First-principles data

Compound & Space group & Functional & Remark & Result & observed \\
\hline
In7Pd3 & Im-3m & r2SCAN, for the best-conducting or the mean polarisation & above a zero of ε1 at 0.92 eV that is too damped to count & lowest plasmon energy (best-conducting or mean polarization) 11.89 eV & - \\
CaAgCl3 & R3c & at 0 K, r2SCAN+rVV10 & - & max. clamped EO coefficient r_ij 2.87 pm/V; max. n³r^S 16.1 pm/V; clamped n³r/ε in the optimal direction (ε parallel to the applied field) 1.94 pm/V & - \\
CdI2-type GeI2 & P-3m1 & HSE06 & - & computed smallest direct gap 2.56 eV & band gap 2.59 eV (optical measurement) \\
Pb2AuPd & P-3m1 & PBEsol with the coupling to phonons & - & electronic heat capacity coefficient γ_el 7.44 mJ/(mol K²) & - \\